DFT results

Compound; Symmetry; Case; Theory; Remark; Result; measured
cubic Ag2YAuCl6; Fm-3m; -; SevenNet-0 (machine-learned potential); -; lowest optical phonon at the zone centre (negative if imaginary) -103.5 cm⁻¹; -
monoclinic Mg2Zn3O5; Cm; +1.2% biaxial strain in the (001) plane; DFT (PBEsol); -; "energy relative to the unstrained cell 1.363 meV/atom; mean in-plane stress, positive in tension 1.609 GPa"; -
orthorhombic CaMg3H8; Immm; at 6 GPa; PBE+D3(BJ); -; hole mass (harmonic mean over directions) 0.764 m_e; -
rhombohedral LaScB2O6; R-3; -; SCAN; doubtful: it includes the strain energy of another functional's geometry; formation energy -3.38 eV/atom; -
cubic carbon dioxide; Fd-3m; -; DFT (PBE); doubtful; formation energy -0.30 eV/atom; -
tetragonal BaC2; I4/mmm; -; GW (G0W0@PBE); -; calculated smallest direct gap 4.174 eV; -
ferroelectric lithium metaniobate; R3c; +1.6% uniaxial strain along [0001]; HSE06@PBE; -; calculated band gap 5.43 eV; unstrained LiNbO3 (R3c): optical gap 3.8 eV (single crystal, approximate, absorption edge at 330 nm)
HfZrV2O8; Pm; -; DFT (PBEsol); -; "density of states within about 0.4 eV of the Fermi level 0.227 states/eV per atom; spin polarisation near the Fermi level 76.45 %; largest spin moment on one atom 1.013 μB"; -
KMgHBr2; Pmmm; -; MACE-MPA-0 (machine-learned potential); -; lowest optical phonon at the zone centre (negative if imaginary) 66.66 cm⁻¹; -
hexagonal WPb2; P6222; +2% biaxial strain in the (0001) plane; PET-MAD-S 1.6 (machine-learned potential); -; "energy relative to the unstrained cell 7.691 meV/atom; mean in-plane stress, positive in tension 2.220 GPa"; -
SnBiSbTe4; -; two-dimensional crystal; PW91; -; mean electron effective mass 0.10 m_e; -
hexagonal chromium disilicide; -; -; DFT (PBEsol); -; calculated band gap 0.33 eV; band gap 0.35 eV (C40, single crystal)
Li5AgCl6; P-3m1; -4.5% uniaxial strain along [1-100], other dimensions held; DFT (PBEsol); -; "energy relative to the unstrained cell 7.341 meV/atom; uniaxial stress, positive in tension -3.199 GPa"; -
orthorhombic Pd3AlPb2I2; Imm2; -; DFT (LDA); -; formation energy -0.37 eV/atom; -
tetragonal calcium titanium trioxide; P4mm; -; DFT (r2SCAN); -; volume 11.7 Å³/atom; CaTiO3 (Pnma): volume 11.18 Å³/atom (diffraction)
antimony(III) iodide; -; two-dimensional crystal, -0.8% biaxial strain in its plane; PET-OMat-S (machine-learned potential); -; "energy relative to the unstrained cell 0.398 meV/atom; mean in-plane stress, positive in tension -0.127 N/m"; -